Simulation summary

Within r2SCAN+rVV10, ordered HfS₀.₅Se₁.₅ (P-1) (fixed Ti₂SSe₃ cell) is found to have a DOS within ~0.4 eV of E_F of 0.104 states/eV per atom.
ScIrCoGa (F-43m) was studied in HSE, where its atomic volume equals 14.1 Å³/atom.
Within r²SCAN, Bi₂O₂Se (I4/mmm) is found to have a maximum zone-centre phonon frequency ω_max of the modelled cell of 513.9 cm^-1.
Within MACE-MPA-0 (machine-learned potential), Ti₄ScHf₃P₄ (I4mm) is found to have a polycrystalline shear wave velocity of 3.421 km s⁻¹ and a θ_D^el of 449.1 K.
Within HSE, ordered Sc₀.₅In₀.₅WN₃ (Pm) (biaxial ε_∥ = -2%, (100) plane) is found to have a longest In bond length in the first coordination shell of 2.465 Å and a strain component in the direction normal to (100) of 2.385 %.
Within rVV10, BN (P-6m2) (+1.5% [0001] uniaxial strain, lateral dimensions fixed) is found to have a strain energy of 0.202 meV per atom and a σ_uniaxial (tensile > 0) of 0.504 GPa.
ZnScRbBr₆ (P312) was studied in r²SCAN (remark: doubtful), where its m_e* equals 1.41 m_e.
half-Heusler PtHfGe was studied in r2SCAN+SOC, where its m_e* equals 1.01 m_e.
ordered Cd₀.₅Zn₀.₅S₀.₂₅Se₀.₇₅ (P3m1) was studied in r2SCAN+D3(BJ), where its static dielectric constant ε_0 equals 9.3.
Within optB88-vdW, PdSe2 (P21/c) (+2% biaxial strain in the (001) plane, other dimensions held) (remark: without LO-TO splitting) is found to have an ω_max(Γ) of 230 cm^-1. In experiments on unstrained PdSe2 (orthorhombic puckered pentagonal layered, Pbca), the highest zone-centre phonon is 271.5 cm⁻¹ (300 K, Raman).
Within r²SCAN, Cd₃Au₂ (P-3m1) is found to have a DOS within ~0.2 eV of E_F of 0.327 states/eV per atom.
BiIn₂YSeS₃ (Pm) was studied in HSE (remark: doubtful: the cells may differ in a second way, such as a distortion that only some of them made, so their differences needn't come from the stated change), where its calculated energy band gap equals 1.29 eV.
ZnRbSb (F-43m) was studied in GGA-PBEsol, where its calculated energy band gap equals 0.00 eV.
MgCa₃ (Pm-3m) was studied in r2SCAN-L (remark: doubtful: it includes the strain energy of another functional's geometry), where its E_form equals 0.00 eV atom⁻¹.
Within HSE, TiZr₂GeO₈ (Imm2) is found to have a calculated min. direct gap of 3.813 eV.
Within GGA-PBEsol, Ti3C2V (P63/mmc) (remark: without LO-TO splitting) is found to have an ω_max(Γ) of 677 cm^-1.
TiY₃N₄ (Cmmm) (fixed Y₃ZrN₄ cell) was studied in WC, where its DOS within ~0.2 eV of E_F equals 0.211 states/eV per atom.
Within GGA-PBEsol, Lu₂AsBi (R-3m) is found to have an atomic volume of 25.2 Å³/atom.
Within GGA-PBEsol, Sn₂AuRh (P-3m1) is found to have an electron-phonon resistivity at 300 K of 11.5 micro-ohm cm.
Pt₃Nb₂Ta (P4/mmm) was studied in vdW-DF-cx, where its DOS within ~0.2 eV of E_F equals 0.616 states/eV per atom.
ZnSn₃SeTe₃ (Amm2) was studied in PET-MAD-S 1.6 (machine-learned potential), where its atomic volume equals 31.2 Å³/atom.
AuBS₂ (I-42d) was studied in GGA-PBEsol, where its mean electronic dielectric constant ε_∞ equals 10.69 and its isotropically averaged refractive index n(λ → ∞) equals 3.270.
Fe₂BaC₂ (I4/mmm) (+3% biaxial strain in (001), no Poisson relaxation) was studied in GGA-PBEsol (remark: without LO-TO splitting), where its ω_max(Γ) equals 583 cm^-1.
PbCdSn2Se4 (P2/m) (+0.75% uniaxial strain along [100]) was studied in PET-MAD-S 1.6 (machine-learned potential), where its atomic volume equals 26.9 Å³/atom.